DFT results

Q: What does r²SCAN+rVV10 give for orthorhombic Mo<sub>3</sub>ReTe<sub>8</sub> in Pmm2?
A: The calculated band-gap energy is 0.00 eV.

Task: estimate the WC result for trigonal Al<sub>3</sub>PAs<sub>2</sub> in P3m1 (+1.5% biaxial strain in the (0001) plane, other dimensions held).
Answer: calculated band-gap energy 1.34 eV

Q: What does HSE06@PBE give for SnGeSi2O8 in Cmm2 (+3.6% uniaxial strain along [100], other dimensions held)?
A: The calculated band-gap energy is 3.94 eV.

Q: What does HSE06@PBE give for tetragonal Pb<sub>2</sub>AlNbO<sub>6</sub> in P4/mmm (+3% uniaxial strain along [110], other dimensions held)?
A: The calculated band-gap energy is 2.48 eV.

Task: estimate the HSE06@PBE result for KNaGeF6 in F-43m.
Answer: calculated band-gap energy 8.03 eV

Task: estimate the DFT (PBE) result for a 2D form of TiSn<sub>3</sub>S<sub>8</sub>.
Answer: calculated band-gap energy 0.53 eV

Q: What does HSEsol give for tetragonal ordered Sc<sub>0.5</sub>Ga<sub>0.5</sub>N in P4/mmm?
A: The calculated band-gap energy is 0.34 eV.

Q: What does PBEsol+D3(BJ) give for 4H-silicon carbide?
A: The calculated band-gap energy is 2.11 eV.
In the lab, SiC (P63mc) shows a band gap of 3.2 eV (4H, indirect).

Q: What does SCAN give for rhombohedral strontium hafnate in R3m?
A: The calculated band-gap energy is 4.32 eV.
In the lab, SrHfO3 (cubic perovskite, Pm-3m) shows a band gap of 6.1 eV.

Q: What does HSE06@PBE give for MgCdZnO3 in P21 (+3% biaxial strain in the (001) plane)?
A: The calculated band-gap energy is 2.41 eV.

Task: estimate the GFN1-xTB (tight binding) result for monoclinic ordered Ge<sub>0.375</sub>Si<sub>0.625</sub> in Cm (at 8 GPa) (remark: doubtful: the gap is so narrow that the bands may be crossed or inverted).
Answer: calculated band-gap energy 0.06 eV

Task: estimate the DFT (PBE) result for monoclinic Cr<sub>3</sub>Se<sub>4</sub> (+1% uniaxial strain along [010]).
Answer: calculated band-gap energy 0.00 eV

Q: What does GW (G0W0 from PBE) give for marcasite iron disulfide (+1.6% uniaxial strain along [001]) (remark: doubtful)?
A: The calculated band-gap energy is 0.00 eV.

Q: What does SCAN give for rhombohedral InAlO<sub>3</sub> in R32 (on the lattice of InGaO3)?
A: The calculated band-gap energy is 2.40 eV.

Task: estimate the HSE06 hybrid DFT result for cubic ordered GaAs<sub>0.75</sub>P<sub>0.25</sub> in P-43m (on the lattice of Al4As3P).
Answer: calculated band-gap energy 1.41 eV
Measurements on GaAs0.75P0.25 (alloy, F-43m) find a band gap of 1.72 eV (film, photoluminescence).

Task: estimate the DFT (PBEsol) result for rhombohedral TlBGaAl<sub>2</sub>As<sub>5</sub> in R3m.
Answer: calculated band-gap energy 0.00 eV

Q: What does PBE0@PBE give for tetragonal ordered Hf<sub>0.5</sub>Zr<sub>0.5</sub>O<sub>2</sub> in P-4m2 (at 3 GPa)?
A: The calculated band-gap energy is 7.03 eV.

Q: What does PBE0@PBE give for orthorhombic SnTeO<sub>4</sub> in Cmmm (at 10 GPa)?
A: The calculated band-gap energy is 2.13 eV.

Task: estimate the WC result for cubic tungsten disulfide in Fd-3m.
Answer: calculated band-gap energy 0.00 eV
In the lab, WS2 (phase not stated) shows a band gap of 1.35 eV (indirect, n-type).

Task: estimate the PBE+SOC result for tetragonal zirconium trialuminide.
Answer: calculated band-gap energy 0.00 eV
When it is measured, the band gap is 0 eV (tetragonal, a metal, no gap).

Q: What does HSE06 hybrid DFT give for gamma-germanium nitride in Fd-3m (+2% uniaxial strain along [110])?
A: The calculated band-gap energy is 2.86 eV.

Task: estimate the DFT (PBEsol) result for tetragonal Pt<sub>2</sub>NCl in P4<sub>2</sub> (+1.5% biaxial strain in the (001) plane).
Answer: calculated band-gap energy 0.00 eV

Q: What does GFN1-xTB (tight binding) give for rhombohedral ordered Ge<sub>0.4</sub>Si<sub>0.6</sub> in R3m (+2.4% biaxial strain in the (0001) plane)?
A: The calculated band-gap energy is 0.32 eV.

Task: estimate the PBE0@PBE result for antifluorite Li2S in Fm-3m (+2.4% biaxial strain in the (110) plane).
Answer: calculated band-gap energy 4.93 eV

Q: What does DFT (PBEsol) give for MnSe in R-3m (-2% biaxial strain in the (11-20) plane)?
A: The calculated band-gap energy is 0.19 eV.
Experimentally, unstrained MnSe (NaCl type, Fm-3m) has a band gap of 2.5 eV.

Task: estimate the HSEsol result for FeSi-type OsSi in P213.
Answer: calculated band-gap energy 1.14 eV
Measurements on OsSi (P213) find a band gap of 0.34 eV (direct).

Q: What does PBE+D3(BJ) give for monoclinic Hf<sub>2</sub>ZrSe<sub>5</sub>Te in Cm (+3% biaxial strain in the (100) plane, other dimensions held) (remark: doubtful: the gap is so narrow that the bands may be crossed or inverted)?
A: The calculated band-gap energy is 0.07 eV.

Q: What does GLLB-SC give for TiO2 in Pnma?
A: The calculated band-gap energy is 5.25 eV.
In experiments on TiO2 (phase not stated), the band gap is 3.15 eV (approximate).

Q: What does DFT (PBEsol) give for trigonal ordered Sn<sub>0.125</sub>Si<sub>0.875</sub>C in P3m1 (+1.2% biaxial strain in the (0001) plane)?
A: The calculated band-gap energy is 0.86 eV.

Task: estimate the DFT (PBE) result for hexagonal TiCu in P-6m2 (at 2.5 GPa).
Answer: calculated band-gap energy 0.00 eV

Task: estimate the SCAN result for Ba2 O6 Ru1 Sn1 in Fm-3m (P = 6 GPa).
Answer: calculated band-gap energy 0.00 eV

Q: What does HSE06@PBE give for In2ClI in Amm2 (+0.75% uniaxial strain along [010])?
A: The calculated band-gap energy is 1.33 eV.